Simulation summary

When the (100) surface plane of NbNO (space group I41md) (film 5.9 angstroms in thickness) is calculated with PBE, the E_vac − E_VBM is 6.20 eV.
We ran PBE on the (11-20) surface plane of ordered In0.5Ga0.5Sb (space group P3m1) (film 4.4 angstroms in thickness) and found that its E_vac − E_VBM is 5.01 eV.
When the (110) surface of 3C-SiC (space group F-43m) (7.7 Å film, hydrogen-capped) is calculated with LDA, the E_vac − E_VBM is 5.28 eV.
When the (001) surface of ZnSn2O5 (space group Cmcm) (15.6 Å film) is calculated with PBE+D3, the E_vac − E_VBM is 6.48 eV.
When the (001) surface plane of wolframite InNbO4 (film 10.4 angstroms in thickness) is calculated with PBE0@PBE, the E_vac − E_VBM is 8.39 eV.
When the (001) surface plane of orthorhombic InS (space group Pnnm) (film 7.9 angstroms in thickness) is calculated with PBEsol, the E_vac − E_VBM is 5.56 eV.
When the (100) surface of Ga3As2Sb (space group I-4m2) (8.2 Å film) is calculated with PBE+D3(BJ), the E_vac − E_VBM is 4.64 eV.
When the (110) surface plane of chalcopyrite ZnSnAs2 (film 4.1 angstroms in thickness) is calculated with PBEsol, the E_vac − E_VBM is 5.13 eV.
When the (11-20) surface of CaBe2As2 (space group P-3m1) (5.8 Å film) is calculated with PBEsol, the E_vac − E_VBM is 4.20 eV.
We ran PBE on a molybdenum-for-tungsten substitution in a sheet of WSe2 (site fraction 1/12) and found that its E_vac − E_VBM is 5.09 eV.
We ran r²SCAN+D3(BJ) on a sheet of HfSeS (space group Cm) (2 layers) and found that its E_vac − E_VBM is 6.24 eV.
When the (001) surface plane of ZrGeO4 (space group I41/a) (film 5.3 angstroms in thickness) is calculated with HSE06@PBE, the E_vac − E_VBM is 8.66 eV.
We ran PBE on the (001) surface plane of NaMnF4 (space group P21/c) (film 5.6 angstroms in thickness) and found that its E_vac − E_VBM is 6.85 eV.
We ran PBE on the (11-20) surface plane of PbSiC2 (space group P3m1) (film 3.4 angstroms in thickness) and found that its E_vac − E_VBM is 4.92 eV.
We ran r2SCAN on the (11-20) surface plane of CdSe (space group P63/mmc) (film 10.2 angstroms in thickness) and found that its E_vac − E_VBM is 5.85 eV. As measured, CdSe (wurtzite, P63mc) has an ionisation energy of 6.62 eV (photothreshold).
When the (001) surface of Ruddlesden-Popper Ba2PbO4 (space group I4/mmm) (20.1 Å film) is calculated with PBEsol, the E_vac − E_VBM is 4.06 eV.
When the (010) surface of In3Ga3Sb2As4 (space group Cm) (19.2 Å film) is calculated with LDA, the E_vac − E_VBM is 4.65 eV.
We ran LDA on the (010) surface plane of ordered CdSe0.2Te0.8 (space group R3m) (film 9.1 angstroms in thickness) and found that its E_vac − E_VBM is 5.52 eV.
We ran MS2 on the (11-20) surface of InAlSb2 (space group R3m) (11.2 Å film) and found that its E_vac − E_VBM is 4.87 eV.
When the (110) surface of β-cristobalite SiO2 (space group I-42d) (8.8 Å film) is calculated with r²SCAN+D4, the E_vac − E_VBM is 8.44 eV. Measurements on SiO2 (amorphous) find an ionisation energy of 9.4 eV.
We ran HSE06 on the (11-20) surface plane of LiAgCl2 (space group R3m) (film 8.0 angstroms in thickness) and found that its E_vac − E_VBM is 7.57 eV.
When the (100) surface plane of ScGaO3 (space group C2/m) (film 18.8 angstroms in thickness) is calculated with PBEsol, the E_vac − E_VBM is 6.48 eV.
When the (11-20) surface plane of ordered Mg0.5Zn0.5O (space group P3m1) (film 4.9 angstroms in thickness) is calculated with optB86b-vdW, the E_vac − E_VBM is 5.86 eV.
When the (010) surface plane of ScCu3In2O6 (space group C2/m) (film 4.9 angstroms in thickness) is calculated with LDA, the E_vac − E_VBM is 4.97 eV.
When the (110) surface plane of zinc-blende GaP (film 11.5 angstroms in thickness) is calculated with RPBE, the E_vac − E_VBM is 5.21 eV. In the lab, the (110) surface of GaP (F-43m) shows an ionisation energy of 6.01 eV ((110) face).
When the (11-20) surface plane of ordered Ge0.25Si0.75 (space group P3m1) (3.8 Å slab, dangling bonds saturated with H) is calculated with PBE, the E_vac − E_VBM is 5.56 eV.
We ran PBE on the (10-10) surface plane of MgZn5O6 (space group P31m) (film 9.9 angstroms in thickness) and found that its E_vac − E_VBM is 6.23 eV.
When the (100) surface plane of BSbO4 (space group I-4) (film 12.0 angstroms in thickness) is calculated with LDA, the E_vac − E_VBM is 6.64 eV.
We ran PBEsol on the (110) surface of LiAsSe2 (space group C2/m) (5.4 Å film) and found that its E_vac − E_VBM is 5.16 eV.
When the (11-20) surface plane of w-BN (space group P63mc) (film 11.5 angstroms in thickness) is calculated with HSE06@PBE, the E_vac − E_VBM is 7.58 eV.
We ran PBEsol on a two-dimensional crystal of GeBiScTe4 (remark: doubtful) and found that its E_vac − E_VBM is 5.70 eV.
We ran HSE03 on the (001) surface plane of SnF2 (space group P41212) (film 10.6 angstroms in thickness) and found that its E_vac − E_VBM is 6.21 eV.